TPSS run on MoSi2-type Hf2Cu, neutral vacant Cu site (Va_Cu), cell size N_atoms = 27 finished: density of states within about 0.4 eV of the Fermi level = 0.560 states/eV per atom
PBE run on LuScTaNbO8 (P2) finished: density = 6.976 g/cm³, mean distance to the nearest neighbour = 1.969 Å, lattice constant a = 4.934 Å, lattice constant b = 5.775 Å, lattice constant c = 5.198 Å, β of the conventional cell = 92.13 °
PBE run on LaCuOSe (P4/nmm, no. 129), (100)-oriented surface, d_slab = 8.1 Å finished: electron affinity = 2.22 eV
PBEsol run on AgAu (P4/mmm, no. 123), (101)-oriented surface, d_slab = 7.0 Å finished: surface energy = 1.02 J/m²
PBEsol run on Mg5ZnO6 (Cmmm, no. 65), neutral vacant O site (Va_O) (site 4 of 4), relative to the pure elements, supercell of 24 atoms finished: defect formation energy = 5.66 eV
PET-OMAD-S (machine-learned potential) run on L12 HfAl3 (Pm-3m, no. 221), (111)-oriented surface, d_slab = 21.1 Å finished: surface energy = 1.21 J/m²
PBE run on ScAlCTe (R3m, no. 160), (11-20)-oriented surface, d_slab = 7.6 Å finished: calculated smallest direct gap = 0.870 eV
PBE+D3 run on Sb2Te3, isolated sheet (remark: doubtful) finished: hole mass (harmonic mean over directions) = 1.267 m_e
MACE-MPA-0 (machine-learned potential) run on PaSb2 (P4/nmm, no. 129) finished: bulk modulus = 81 GPa
PBEsol run on C3GeSi6 (Cm, no. 8) finished: lattice constant a = 5.701 Å, lattice constant b = 3.290 Å, lattice constant c = 14.76 Å
PBE run on Ga2PAs (C2/m), (110) surface, 7.6 Å film finished: surface energy = 0.75 J/m²
HSE06@PBE run on monoclinic MgWO4 finished: calculated band gap = 5.08 eV [experiment: band gap 4.06 eV (wolframite, monoclinic)]
PBEsol run on B1 AlN, (001)-oriented surface, d_slab = 14.2 Å finished: surface energy = 1.58 J/m²
PBE run on NiCu5 (C2/m, no. 12), (100)-oriented surface, d_slab = 6.1 Å (remark: doubtful: it includes the strain energy of another functional's geometry) finished: surface energy = 1.76 J/m²
PBE run on Ti5Ge3 (P63/mcm, no. 193), neutral Ge antisite on the Ti site (Ge_Ti) (8-fold site), supercell of 32 atoms, under titanium-rich conditions (remark: doubtful: it includes the strain energy of another functional's geometry) finished: defect formation energy = 3.90 eV
rev-vdW-DF2 run on Sn2Ge2TeSe3 (Pm, no. 6) finished: mean distance from Se to its 3 nearest neighbours = 2.747 Å, mean distance from Te to its 3 nearest neighbours = 2.798 Å
PBE run on NaTl-type LiZn (Fd-3m), (111) surface, 7.1 Å film finished: work function = 2.90 eV
MACE-MPA-0 (machine-learned potential) run on L10 NiFe (P4/mmm, no. 123), neutral B interstitial defect (B_i), supercell of 32 atoms, under iron-rich conditions finished: defect formation energy = 0.49 eV
PBE run on ScAlN2 (P4/mmm, no. 123), (110)-oriented surface, d_slab = 6.4 Å finished: electron affinity = 2.31 eV
LDA run on FeNiB (Ima2, no. 46), (010)-oriented surface, d_slab = 7.5 Å finished: work function = 3.82 eV
PBEsol run on CdGa2O4 (R3m, no. 160) (remark: doubtful) finished: hole mass (harmonic mean over directions) = 1.931 m_e
PW91 run on beta-Sn-type InSb, (100)-oriented surface, d_slab = 8.7 Å finished: surface energy = 0.35 J/m²
PBE+D3(BJ) run on BiInSe3 (R3m), sheet, 2 layers finished: cleavage energy = 0.40 J/m²
r²SCAN+D3(BJ) run on InGaSe2 (P3m1, no. 156), isolated sheet, 2L finished: electron affinity = 4.50 eV